{"formula": "ordered In₀.₂₅Ga₀.₃₇₅Al₀.₃₇₅As", "sg": "P3m1", "xc": "GGA-PBEsol", "atomic volume [A^3/atom]": 24.1}
{"formula": "BiPOS₂", "sg": "P4/nmm", "case": "at 2 GPa", "xc": "vdW-DF2", "atomic volume [A^3/atom]": 19.9}
{"formula": "Ca-Hf-Rh compound Ca₃HfRh₈", "sg": "P3m1", "xc": "r2SCAN+rVV10+SOC", "atomic volume [A^3/atom]": 16.9}
{"formula": "C₅H₈O₃S₂", "sg": "P2₁/c", "case": "at 2 GPa", "experimental value": "C5H8O3S2 (P21/c) at ambient pressure: volume 11.37 Å³/atom (150 K, diffraction)", "xc": "PET-MAD-S 1.6+D3(BJ) (machine-learned potential)", "atomic volume [A^3/atom]": 9.5}
{"formula": "In₄NP₂As", "sg": "I4̄2m", "xc": "GFN1-xTB (tight binding)", "atomic volume [A^3/atom]": 24.0}
{"formula": "Au-Cu-Zn compound AuCuZn₄", "sg": "C2/m", "xc": "HSE06", "atomic volume [A^3/atom]": 14.6}
{"formula": "indium gallium aluminum phosphide (In₂Ga₄AlP₇)", "sg": "R3m", "case": "at 1.5 GPa", "xc": "HSE06", "atomic volume [A^3/atom]": 21.5}
{"formula": "cesium lutetium cadmium telluride (CsLuCdTe₃)", "sg": "Cmcm", "experimental value": "volume 36.40 Å³/atom (293 K, diffraction)", "xc": "r²SCAN", "atomic volume [A^3/atom]": 37.6}
{"formula": "Pd-Cu compound Pd₇Cu", "sg": "I4/mmm", "xc": "r²SCAN", "atomic volume [A^3/atom]": 14.5}
{"formula": "La3RuSn", "sg": "Pm-3m", "case": "at 2 GPa", "xc": "HSE12s", "atomic volume [A^3/atom]": 30.9}
{"formula": "TaCdI4", "sg": "C2/m", "xc": "rev-vdW-DF2", "remark": "doubtful: the cells may be in different spin or electronic states, so their differences needn't come from the stated change", "atomic volume [A^3/atom]": 34.5}
{"formula": "InAl₄N₂As₃", "sg": "R3m", "xc": "GGA-PBEsol", "atomic volume [A^3/atom]": 18.5}
{"formula": "Mn4P3", "sg": "C2/m", "case": "at 3 GPa", "xc": "r²SCAN", "atomic volume [A^3/atom]": 12.4}
{"formula": "Cu₄As₆N₁₂O", "sg": "I4̄3m", "xc": "r²SCAN", "atomic volume [A^3/atom]": 12.8}
{"formula": "InOBr", "sg": "Pmmn", "xc": "PBEsol+D3(BJ)", "atomic volume [A^3/atom]": 20.4}
{"formula": "sodium platinum sulfide (Na₂PtS₂)", "sg": "Immm", "case": "-0.8% uniaxial strain along [010]", "xc": "r²SCAN", "atomic volume [A^3/atom]": 19.7}